DFT results

At the SevenNet-l3i5 (machine-learned potential) level, NdCd [Pm-3m] (+1% biaxial strain in the (110) plane) shows an energy relative to the unstrained cell of 1.441 meV/atom and a mean in-plane stress, positive in tension of 0.786 GPa.
At the PBEsol level, cubic Na2PtH6 [Fm-3m] shows a lattice constant a of 7.236 Å, a density of 4.332 g/cm³, a mean distance to the nearest neighbour of 1.848 Å, a shortest distance from H to its first shell of neighbours of 1.644 Å and a longest distance from H to its first shell of neighbours of 1.644 Å. When it is measured, a = 7.34 Å.
At the PBE0@PBE level, cubic PbHfO3 [Pm-3m] shows a calculated smallest direct gap of 4.217 eV. Experimentally, PbHfO3 (perovskite, Pbam) has a band gap of 3.4 eV (optical measurement).
According to rev-vdW-DF2, trigonal W3ReS4Se4 [P3m1] (+2% (0001) biaxial strain) has a density of states within about 0.4 eV of the Fermi level of 0.263 states/eV per atom, an energy relative to the unstrained cell of 9.237 meV/atom and a mean in-plane stress, positive in tension of 3.518 GPa.
At the PBEsol level, tetragonal Ga3InN4 [I4/mmm] shows a bulk modulus of 211 GPa.
At the PBEsol level, monoclinic La3Sc2N5 [C2/m] (under an applied pressure of 3 GPa) shows a longest distance from Sc to its first shell of neighbours of 2.597 Å and a change in volume of -2.123 %.
At the HSE06 level, orthorhombic TiSiO4 [Cmmm] shows a calculated band gap of 2.65 eV.
According to rVV10, trigonal WNb3Se4Te4 [P3m1] has a density of 7.098 g/cm³, a mean distance to the nearest neighbour of 2.708 Å, a lattice constant a of 3.568 Å, a lattice constant c of 27.35 Å and a mean distance from the Nb site to its 6 nearest neighbours of 2.760 Å.
According to r²SCAN+rVV10, trigonal W3VS7Se [P3m1] has a calculated band gap of 0.00 eV.
At the PBE level, trigonal LaYO3 [P3m1] (-3.6% (11-20) biaxial strain) shows an energy relative to the unstrained cell of 19.87 meV/atom and a mean in-plane stress, positive in tension of -5.896 GPa.
According to r²SCAN+rVV10, zinc-blende ZrC [F-43m] has a bulk modulus of 154 GPa. As measured, ZrC (Fm-3m) has a bulk modulus of 206 GPa (298 K).
According to RPBE, tetragonal Eu2CdZn [P4/mmm] (under an applied pressure of 1 GPa) (remark: doubtful) has a density of states within about 0.2 eV of the Fermi level of 0.591 states/eV per atom, a mean Fermi velocity of 5.275 10⁵ m/s and a spin polarisation near the Fermi level of -1.25 %.